SrLa₅Sb₆ [C2/m, No. 12] | r²SCAN+rVV10 | plasma frequency: 2.33 eV | rms Fermi velocity: 4.15 ×10⁵ m/s | resistivity times mean free path: 41.4 ×10⁻¹⁶ Ω m² | lowest plasma frequency: 2.29 eV | highest plasma frequency: 2.37 eV | resistivity times mean free path along best axis: 39.7 ×10⁻¹⁶ Ω m²
HfZr₂RhAu₂Al₃ [Amm2, No. 38] | r²SCAN | elastic constant (C11): 220 GPa | elastic constant (C12): 125 GPa | elastic constant (C13): 120 GPa | elastic constant (C22): 232 GPa | elastic constant (C23): 99.7 GPa | elastic constant (C33): 233 GPa
Mg2RuIr5B2 [P4/mbm] | r²SCAN | largest spin moment within a sphere: 1.44 μB | best other order less best altermagnet: -100 meV per magnetic atom
SrTaO₂N [Pmc2₁, No. 26] | HSE06 | calculated band gap: 2.29 eV; vs experiment: SrTaO2N (alloy, I4/mcm): band gap = 2.2 eV
Cs2KAlSb2 [Ibam] | r²SCAN+rVV10 | band centre from the valence band top (filled shells, Sb 5s): -8.19 eV | electrons per atom (filled shells, Sb 5p): 4.3 | band centre from the valence band top (filled shells, Sb 5p): -1.23 eV
Ba2ZnGe2O7 [P-421m] | r²SCAN | electron density of states mass: 0.40 m_e | effective density of conduction states at 300 K: 6.2e+18 per cm³ | distance to the next conduction band: 1.97 eV | hole mass: 4.3 m_e | hole density of states mass: 3.9 m_e | effective density of valence states at 300 K: 1.9e+20 per cm³
MgZrPt₂Bi₂ [I4̄2d, No. 122] | r²SCAN | interband ε2 (0.5 eV): 16 | interband ε2 (0.75 eV): 13 | interband ε2 (1 eV): 13 | interband ε2 (1.25 eV): 16 | interband ε2 (1.5 eV): 16 | interband ε2 (2 eV): 20
2H delafossite CuGaO₂ | r²SCAN | bulk modulus: 175 GPa; vs experiment: CuGaO2 (delafossite, R-3m): bulk modulus = 202 GPa (powder)
Sr₃Ge₂P₄ [P2₁/c, No. 14] | r²SCAN+rVV10 | gap slope with pressure: -35.3 meV/GPa | calculated gap slope with log volume: 1.92 eV | calculated least direct gap slope with log volume: 1.85 eV | hydrostatic bulk modulus: 54.5 GPa
Ba₅Co₅O₁₃F [Cc, No. 9] | r²SCAN+U | mean Bader basin volume (Ba): 22.8 Å³ | mean Bader basin volume (Co): 8.0 Å³ | mean Bader basin volume (O): 13.2 Å³ | mean Bader basin volume (F): 18.0 Å³
BaSrSn6 [R-3m] | r²SCAN | formation energy: -0.42 eV/atom
La₂Au₃Al [Fmmm, No. 69] | r²SCAN | reflectance (450 nm): 46 % | reflectance (550 nm): 57 % | reflectance (633 nm): 63 % | reflectance (650 nm): 64 %